r2SCAN run on Cr2GeN [Cmcm] finished: formation enthalpy = -0.35 eV atom⁻¹
r2SCAN+rVV10 run on paraelectric LiNbO3 [R-3c] finished: formation enthalpy = -2.80 eV atom⁻¹; vs experiment: LiNbO3 (rhombohedral, R3c): formation enthalpy = -1342 kJ/mol (powder, 298 K, oxide melt solution calorimetry with thermochemical cycle)
r2SCAN+rVV10 run on Li3BiZn2O6 [P3112] finished: formation enthalpy = -1.69 eV atom⁻¹
HSE06 run on CsKLi4Se2S [C2/m] finished: formation enthalpy = -1.32 eV atom⁻¹
r2SCAN run on Co2MnGe [Fm-3m] finished: formation enthalpy = -0.27 eV atom⁻¹; vs experiment: formation enthalpy = -127 kJ/mol (give or take 0.031, at 298 K, by direct synthesis calorimetry)
HSE06 run on La2TaO4(PO4) [P21] finished: formation enthalpy = -3.19 eV atom⁻¹
r2SCAN run on ZnAl2Ge3Te3 [C2/m] finished: formation enthalpy = -0.30 eV atom⁻¹
r2SCAN run on spinel Y2ZnSe4 finished: formation enthalpy = -1.76 eV atom⁻¹
r2SCAN+rVV10 run on half-Heusler ScPtSb [F-43m] finished: formation enthalpy = -1.29 eV atom⁻¹
r2SCAN run on Ni2IrPt [R-3m] finished: formation enthalpy = -0.04 eV atom⁻¹
r2SCAN run on BaBeO2 [Cmcm] finished: formation enthalpy = -2.85 eV atom⁻¹
r2SCAN+rVV10 run on CsLaO2 [P63/mmc] finished: formation enthalpy = -2.88 eV atom⁻¹
r2SCAN run on Co2PdPt [P4/mmm] finished: formation enthalpy = -0.06 eV atom⁻¹
r2SCAN run on Ca7GdF16 [P-6m2] finished: formation enthalpy = -3.96 eV atom⁻¹
r2SCAN run on Ir2AgP2Cl [I4/mmm] finished: formation enthalpy = -0.56 eV atom⁻¹
r2SCAN+rVV10 run on NbMoSi4 [P4/mmm] finished: formation enthalpy = -0.47 eV atom⁻¹
r2SCAN run on Ta21Se4S3 [Pmm2] finished: formation enthalpy = -0.45 eV atom⁻¹
r2SCAN run on Cs2GeSe3 [C2/m] finished: formation enthalpy = -1.07 eV atom⁻¹
r2SCAN run on Mg13In4Al12 [I-43m] finished: formation enthalpy = 0.01 eV atom⁻¹
r2SCAN run on KBa7V4O16TeI [Cm] finished: formation enthalpy = -2.92 eV atom⁻¹
r2SCAN+U+rVV10 run on CuGa2Ge4O12 [C2] finished: formation enthalpy = -1.79 eV atom⁻¹
r2SCAN+U run on Ni3GeV4O16 [P-1] finished: formation enthalpy = -1.87 eV atom⁻¹
r2SCAN+rVV10 run on MgHgSn2P4 [I-4] finished: formation enthalpy = -0.20 eV atom⁻¹
PBEsol run on Re2B3 [P63/mmc] finished: formation enthalpy = -0.41 eV atom⁻¹
r2SCAN+U run on ordered Na0.5Li0.5CuSi2O6 [C2/m] finished: formation enthalpy = -2.33 eV atom⁻¹
r2SCAN run on MnFe5Al2 [P-4m2] finished: formation enthalpy = -0.07 eV atom⁻¹
r2SCAN+rVV10 run on CdBeTe2 [P-4m2] finished: formation enthalpy = -0.43 eV atom⁻¹
r2SCAN+rVV10 run on Ti5Fe2Ru8Sn2Si3 [Cm] finished: formation enthalpy = -0.71 eV atom⁻¹
r2SCAN run on Mn2AlSi [I4/mmm] finished: formation enthalpy = -0.31 eV atom⁻¹
r2SCAN+rVV10 run on ordered Sn0.75Ge0.25S2 [P-4] finished: formation enthalpy = -0.41 eV atom⁻¹
HSEsol run on Mg9In2O12 [C2/m] finished: formation enthalpy = -2.58 eV atom⁻¹
r2SCAN run on SrCu11Cd6AlGe5Te24 [P1] finished: formation enthalpy = -0.28 eV atom⁻¹